Simulation summary

At the HSE06 level, Sb4O5Br2 (P21/c) shows a theoretical largest spacing between adjacent energy levels near the Fermi level of 3.324 eV and a theoretical energy gap between occupied and unoccupied states of 3.324 eV. Experiment gives it a band gap of 3.4 eV (powder, UV-vis absorption edge).

At the PBEsol level, a 2D slab of ordered InSe0.25S0.75 (remark: doubtful) shows an E_vac − E_CBM of 4.37 eV.

At the AM05 level, the scandium palladium antimonide ScPd5Sb (P4/mmm) shows an electronic density of states near the Fermi level (within about 0.4 eV) of 0.242 states/eV per atom.

According to r²SCAN+rVV10, HfZr2Pd intermetallic (P4/mmm) has an electronic density of states near the Fermi level (within about 0.4 eV) of 0.889 states/eV per atom.